First-principles data

AM05 gives Se at the Te position in CsAlTe$_2$ (C2/c, No. 15) (substitution level 1/24) (remark: doubtful: it includes the strain energy of another functional's geometry) a substitution energy E$_{sub}$ of -0.7 eV.
PBEsol predicts that LiCdInTe$_2$Se (P1, No. 1) has a Θ$_D$ (elastic) of 164.7 K.
HISS gives the (010) surface of Cs2SrSn2Se4 (C2/m) (8.5 Å film) (remark: doubtful: the cells may differ in a second way, such as a distortion that only some of them made, so their differences needn't come from the stated change) a VBM depth below vacuum of 4.6 eV.
SevenNet-0 (machine-learned potential) gives NiCuAl2 (P4/mmm) (remark: doubtful: it relaxed to a cell whose proportions differ from the given one's by over 8%) a cell volume per atom of 13 Å³ per atom.
PBEsol gives V$_2$W (P-3m1, No. 164) an incompressibility of 238 GPa.
MACE-MPA-0 (machine-learned potential) gives the (10-11) surface of Au4InGa2 (R-3m) (7.3 Å film) a specific surface energy of 0.5 J m-2.
r2SCAN+D3(BJ) gives a 2D sheet of ordered GaSe$_{0.25}$S$_{0.75}$ (C2/m, No. 12) (number of layers: 1) a cleaving energy of 0.3 J m-2.
PBEsol+DMFT predicts that Na$_2$PdCl$_6$ (R-3, No. 148) has a calculated band gap E$_g$ of 2.1 eV.
PET-OMat-S (machine-learned potential) predicts that a ScHf$_5$C$_6$(010) slab (C2/m, No. 12) (9.8 Å thick film) has a specific surface energy of 3.3 J m-2.
r2SCAN+rVV10 predicts that NiSiSe (Pca2$_1$, No. 29) has an E$_f$ of -0.4 eV atom⁻¹.
SCAN+rVV10 predicts that a (110) slab of LaZrPd$_2$ (film thickness ~7 Å, plane indexed on the ordered lattice) has an electron work function of 3.1 eV.
r2SCAN+rVV10 gives the (11-20) surface of LaScNi2Si2 (P-3m1) (6.2 Å film) an electron work function of 3.8 eV.
HISS predicts that a neutral Rh vacancy (4-fold site) in Y$_2$Rh$_3$GaGe$_4$ (P-4m2, No. 115) (periodic cell with 30 atoms) has a DOS near E$_F$ (about ±0.4 eV) of 0.332 states/eV per atom.
PBEsol gives a KIrF$_6$(11-20) slab (R-3m, No. 166) (15.2 Å thick film) a net magnetization of 0.2 μ_B/atom.
r²SCAN gives Zr at the Nb position (3-fold site) in HfNb$_2$WC$_3$ (R3m, No. 160) (substitution level 1/14) a substitution energy E$_{sub}$ of 0.0 eV.
PET-OMat-S (machine-learned potential) gives Sb at the Se position in AgCuIn$_2$Se$_4$ (I-42m, No. 121) (substitution level 1/16) a substitution energy E$_{sub}$ of 1.3 eV.
PBEsol predicts that Cl at the Te position in Rb$_5$NaO$_2$Te (P4/mmm, No. 123) (substitution level 1/4) (remark: doubtful: the moment doesn't fit the electron count, so bands are partly filled on this k-mesh) has a total spin magnetic moment of the cell of 0.750 μB and a largest local magnetic moment (spin contribution) of 0.009 μB.
HSE06 gives a Ca$_2$Ag$_6$Zn(0001) slab (P-3m1, No. 164) (12.1 Å thick film) (remark: doubtful: it includes the strain energy of another functional's geometry) a specific surface energy of 0.6 J m-2.
r²SCAN predicts that Fr3CsH4O4 (P1) has an arithmetic mean of the Voigt and Reuss shear moduli of 10.29 GPa, a Hill-averaged Young's modulus of 26.41 GPa, a FrHO–CsHO mixing energy (Cmc21 endmembers as reference) of 1.006 meV/atom, a Poisson's ratio (Hill) of 0.283, a polycrystalline longitudinal sound velocity of 2.356 km/s and a speed of sound (shear waves, polycrystal) of 1.296 km/s.
PBEsol+DMFT predicts that Zr3TiSb2As2 (P3m1) has a highest long-lived on-site d-electron moment in the paramagnetic (PM) phase of 0.086 μB and a largest equal-time local magnetic moment of any d shell of 1.640 μB.
HSE12 predicts that Al$_3$PAs$_2$ (Cmc2$_1$, No. 36) has a calculated smallest valence-to-conduction band gap at the same k-point of 3.014 eV and a hole conductivity effective mass (directional harmonic mean) of 0.362 m₀.
GAM predicts that CaLaSi$_2$ (Cmcm, No. 63) has a DOS near E$_F$ (about ±0.2 eV) of 0.655 states/eV per atom.
rev-vdW-DF2 gives BaIn6AlGa (P4mm) (remark: doubtful: it includes the strain energy of another functional's geometry) a BaIn$_6$Ga$_2$–BaIn$_6$Al$_2$ mixing energy (P4/mmm endmembers as reference) of 0.307 meV/atom.
PBEsol predicts that Ti$_2$TaCo$_3$ (Imma, No. 74) has an incompressibility of 213 GPa.
HSE06+D3 predicts that In$_3$Ga$_3$SSe$_5$ (Cm, No. 8) has a calculated band gap E$_g$ of 1.6 eV.
r2SCAN+D3(BJ)-ATM predicts that a 2D sheet of ZrS$_2$ (R-3m, No. 166) (4-layer-thick film) has a VBM depth below vacuum of 6.7 eV. As measured, ZrS2 (P-3m1) has an ionisation energy of 6.9 eV (single crystal, (001) face, photoemission threshold).
SevenNet-l3i5+D3(BJ) (machine-learned potential) predicts that Sn$_3$S$_5$Se (P31m, No. 157) has a wavenumber of the lowest-lying optical phonon at the Brillouin zone centre (negative if imaginary) of 60.10 cm^-1.
PET-MAD-S 1.6 (machine-learned potential) gives a Ba$_2$CaF$_6$(010) slab (Immm, No. 71) (8.9 Å thick film) a specific surface energy of 1.4 J m-2.
DD-r2SCANH gives a neutral Se vacancy (site 6 of 6) in Mg$_3$CdZn$_2$Se$_6$ (Cm, No. 8) (periodic cell with 36 atoms) a calculated maximum gap around the Fermi energy of 3.272 eV and a calculated electronic gap between occupied and empty levels of 3.272 eV.
vdW-DF-C09 predicts that Y$_4$Co$_2$Pd (C2/m, No. 12) has a DOS near E$_F$ (about ±0.4 eV) of 0.652 states/eV per atom.
r²SCAN predicts that a Ti$_2$Ga(001) slab (Cmcm, No. 63) (6.8 Å thick film) has a DOS near E$_F$ (about ±0.2 eV) of 1.375 states/eV per atom.
PBEsol gives an ordered Hf$_{0.4}$Zr$_{0.4}$Ti$_{0.2}$N(110) slab (I4mm, No. 107) (9.0 Å thick film) a specific surface energy of 1.6 J m-2.